{"compound": "YbAgSe2", "space_group": "P212121", "method": "r²SCAN", "cell parameter a [angstrom]": 4.233, "unit cell dimension b [angstrom]": 6.697, "length of lattice vector c [angstrom]": 13.76}
{"compound": "RbGaP", "space_group": "C2/m", "method": "HSE06", "cell parameter a [angstrom]": 10.63, "unit cell dimension b [angstrom]": 3.983, "length of lattice vector c [angstrom]": 8.425, "volumetric mass density [g/cc]": 3.990, "average nearest-neighbor distance [angstrom]": 2.701, "cell angle beta (conventional cell) [°]": 119.7}
{"compound": "MgHgSn2P4", "space_group": "I-4", "system": "substitutional As on the P site, 1 in 16", "method": "r²SCAN", "cell parameter a [angstrom]": 5.926, "length of lattice vector c [angstrom]": 11.56, "average bond length at the dopant site (4 nearest neighbors) [angstrom]": 2.615, "atomic volume change ΔΩ/Ω_0 [%]": 0.660}
{"compound": "Eu2O3", "space_group": "C2/m", "system": "substitutional La on the Eu site (site 3 of 3), 1 in 12", "method": "GGA-PBEsol", "cell parameter a [angstrom]": 13.98, "unit cell dimension b [angstrom]": 3.606, "length of lattice vector c [angstrom]": 8.762, "average bond length at the dopant site (6 nearest neighbors) [angstrom]": 2.440, "atomic volume change ΔΩ/Ω_0 [%]": 1.075}
{"compound": "Bi2Se3", "space_group": "R-3c", "method": "GGA-PBEsol", "cell parameter a [angstrom]": 7.398, "length of lattice vector c [angstrom]": 19.47}
{"compound": "Ba4CaF10", "space_group": "I4/m", "method": "HSE06", "cell parameter a [angstrom]": 9.578, "length of lattice vector c [angstrom]": 6.074, "volumetric mass density [g/cc]": 4.645, "average nearest-neighbor distance [angstrom]": 2.540, "smallest interatomic separation [angstrom]": 2.465}
{"compound": "Y2PtCu4Ga3", "space_group": "P-4m2", "system": "La substituting for Y, 1 in 8", "method": "r²SCAN", "remark": "doubtful: the cells may differ in a second way, such as a distortion that only some of them made, so their differences needn't come from the stated change", "cell parameter a [angstrom]": 4.083, "length of lattice vector c [angstrom]": 10.23, "average bond length at the dopant site (16 nearest neighbors) [angstrom]": 3.240, "atomic volume change ΔΩ/Ω_0 [%]": 1.438}
{"compound": "ZrNbCo4", "space_group": "F-43m", "method": "r²SCAN", "cell parameter a [angstrom]": 6.859}
{"compound": "Nb6Mo", "space_group": "C2/m", "method": "r²SCAN", "cell parameter a [angstrom]": 10.38, "unit cell dimension b [angstrom]": 3.272, "length of lattice vector c [angstrom]": 7.340, "volumetric mass density [g/cc]": 8.793, "average nearest-neighbor distance [angstrom]": 2.795, "cell angle beta (conventional cell) [°]": 98.24}
{"compound": "Zn4Se3Te", "space_group": "Pmm2", "method": "r2SCAN+D3(BJ)", "cell parameter a [angstrom]": 4.112, "unit cell dimension b [angstrom]": 8.208, "length of lattice vector c [angstrom]": 5.593}
{"compound": "CsRb3Cu2As2", "space_group": "Pm", "system": "Sn substituting for As (9-fold site), 12.5% Sn", "method": "HSE06", "cell parameter a [angstrom]": 6.392, "unit cell dimension b [angstrom]": 6.414, "length of lattice vector c [angstrom]": 6.979, "average bond length at the dopant site (2 nearest neighbors) [angstrom]": 2.552, "atomic volume change ΔΩ/Ω_0 [%]": 2.886}
{"compound": "TiVMo2N4", "space_group": "P2/m", "method": "r²SCAN", "cell parameter a [angstrom]": 4.883, "unit cell dimension b [angstrom]": 2.832, "length of lattice vector c [angstrom]": 5.520, "volumetric mass density [g/cc]": 7.542, "average nearest-neighbor distance [angstrom]": 2.118, "mean interatomic distance between titanium and its 6 nearest neighbouring atoms [angstrom]": 2.149}
{"compound": "Ir2GeB2", "space_group": "I4/mmm", "method": "r²SCAN", "cell parameter a [angstrom]": 3.158, "length of lattice vector c [angstrom]": 11.74, "volumetric mass density [g/cc]": 13.58, "average nearest-neighbor distance [angstrom]": 2.269, "mean interatomic distance between germanium and its 8 nearest neighbouring atoms [angstrom]": 2.660}
{"compound": "keithconnite (Pd20Te7)", "system": "substitutional Cd on the Pd site (site 3 of 4), 1 in 20", "method": "r²SCAN", "cell parameter a [angstrom]": 12.01, "length of lattice vector c [angstrom]": 11.21, "atomic volume change ΔΩ/Ω_0 [%]": 1.405}
{"compound": "Hf2Fe12P7", "space_group": "P-6", "method": "GGA-PBEsol", "cell parameter a [angstrom]": 8.731, "length of lattice vector c [angstrom]": 3.537}
{"compound": "Ti3AgCu4", "space_group": "Pmm2", "system": "Au substituting for Ag, 1 in 4", "method": "r²SCAN", "cell parameter a [angstrom]": 2.653, "unit cell dimension b [angstrom]": 8.967, "length of lattice vector c [angstrom]": 4.742, "average bond length at the dopant site (12 nearest neighbors) [angstrom]": 2.726, "atomic volume change ΔΩ/Ω_0 [%]": 0.048}
{"compound": "Sr3RhN3", "space_group": "P63/m", "system": "substitutional Ga on the Rh site, 1 in 4", "method": "r²SCAN", "cell parameter a [angstrom]": 7.637, "length of lattice vector c [angstrom]": 5.333, "average bond length at the dopant site (3 nearest neighbors) [angstrom]": 1.905, "atomic volume change ΔΩ/Ω_0 [%]": -0.064}
{"compound": "Sc2AuAg3", "space_group": "P4mm", "system": "substitutional Pb on the Ag site (next to 5 Ag and 5 Sc), 1 in 12", "method": "r²SCAN", "cell parameter a [angstrom]": 3.565, "length of lattice vector c [angstrom]": 8.922, "average bond length at the dopant site (10 nearest neighbors) [angstrom]": 3.032, "atomic volume change ΔΩ/Ω_0 [%]": 2.233}
{"compound": "Al2Te5", "space_group": "C2/m", "method": "HSE06+D3", "cell parameter a [angstrom]": 13.95, "unit cell dimension b [angstrom]": 4.143, "length of lattice vector c [angstrom]": 10.03, "volumetric mass density [g/cc]": 4.984, "average nearest-neighbor distance [angstrom]": 2.653, "cell angle beta (conventional cell) [°]": 127.3, "observed": "a = 13.593, b = 4.153, c = 9.839 Å (cell quoted from ICSD 78941, on the paper's own axes)"}
{"compound": "ZrTiPd2Cu2In2", "space_group": "P-4m2", "method": "r²SCAN", "cell parameter a [angstrom]": 4.514, "length of lattice vector c [angstrom]": 6.446}
{"compound": "MnGe2", "space_group": "I4/mcm", "system": "Zn substituting for Mn, 1 in 8", "method": "r²SCAN", "remark": "doubtful: the cells may differ in a second way, such as a distortion that only some of them made, so their differences needn't come from the stated change", "cell parameter a [angstrom]": 6.034, "length of lattice vector c [angstrom]": 5.056, "average bond length at the dopant site (10 nearest neighbors) [angstrom]": 2.698, "atomic volume change ΔΩ/Ω_0 [%]": 2.574}
{"compound": "UAuSb2", "space_group": "P4/nmm", "system": "substitutional In on the Sb site (8-fold site), 1 in 16", "method": "GGA-PBEsol", "cell parameter a [angstrom]": 4.354, "length of lattice vector c [angstrom]": 9.606, "average bond length at the dopant site (8 nearest neighbors) [angstrom]": 2.981, "atomic volume change ΔΩ/Ω_0 [%]": -0.069}
{"compound": "YVO4", "space_group": "I41/amd", "system": "substitutional Al on the vanadium site, 1 in 6", "method": "r²SCAN", "cell parameter a [angstrom]": 7.125, "length of lattice vector c [angstrom]": 6.310, "average bond length at the dopant site (4 nearest neighbors) [angstrom]": 1.744, "atomic volume change ΔΩ/Ω_0 [%]": 0.308}
{"compound": "Al8AsSb7", "space_group": "P3m1", "system": "substitutional Sn on the Sb site (site 2 of 7), 1 in 21", "method": "r²SCAN", "cell parameter a [angstrom]": 4.304, "length of lattice vector c [angstrom]": 28.55, "average bond length at the dopant site (4 nearest neighbors) [angstrom]": 2.640, "atomic volume change ΔΩ/Ω_0 [%]": 0.052}
{"compound": "W3MoSSe7", "space_group": "Pm", "system": "Bi substituting for Se (site 6 of 7), 1 in 14", "method": "r2SCAN+rVV10", "cell parameter a [angstrom]": 5.696, "unit cell dimension b [angstrom]": 3.297, "length of lattice vector c [angstrom]": 13.29, "average bond length at the dopant site (3 nearest neighbors) [angstrom]": 2.860, "atomic volume change ΔΩ/Ω_0 [%]": 2.156}
{"compound": "Ca2TaPt3Ge4", "space_group": "P-4m2", "method": "r²SCAN", "cell parameter a [angstrom]": 4.162, "length of lattice vector c [angstrom]": 11.01}
{"compound": "Nb2GaC MAX phase", "system": "substitutional Fe on the Ga site, 12.5% Fe", "method": "GGA-PBEsol", "cell parameter a [angstrom]": 3.116, "length of lattice vector c [angstrom]": 13.45, "average bond length at the dopant site (12 nearest neighbors) [angstrom]": 2.955, "atomic volume change ΔΩ/Ω_0 [%]": -0.267}
{"compound": "Ca8La2Y6Te15S", "space_group": "Cm", "method": "r²SCAN", "cell parameter a [angstrom]": 15.25, "unit cell dimension b [angstrom]": 8.810, "length of lattice vector c [angstrom]": 15.45}
{"compound": "NbMo2Si6", "space_group": "C222", "method": "r²SCAN", "cell parameter a [angstrom]": 4.683, "unit cell dimension b [angstrom]": 8.051, "length of lattice vector c [angstrom]": 6.538}
{"compound": "Sc2GaAlN4", "space_group": "I-4", "system": "substitutional In on the Al site, 1 in 4", "method": "r²SCAN", "cell parameter a [angstrom]": 4.725, "length of lattice vector c [angstrom]": 9.241, "average bond length at the dopant site (4 nearest neighbors) [angstrom]": 2.143, "atomic volume change ΔΩ/Ω_0 [%]": 2.465}
{"compound": "InSbSe", "space_group": "Cm", "system": "substitutional Bi on the Se site (site 2 of 2), 1 in 12", "method": "r2SCAN+D3(BJ)", "cell parameter a [angstrom]": 16.22, "unit cell dimension b [angstrom]": 4.102, "length of lattice vector c [angstrom]": 6.873, "average bond length at the dopant site (3 nearest neighbors) [angstrom]": 2.901, "atomic volume change ΔΩ/Ω_0 [%]": 1.265}
{"compound": "Co2FeAl", "space_group": "Fm-3m", "system": "Au substituting for Al, 1 in 8", "method": "r²SCAN", "cell parameter a [angstrom]": 5.700, "average bond length at the dopant site (8 nearest neighbors) [angstrom]": 2.508, "atomic volume change ΔΩ/Ω_0 [%]": 2.370}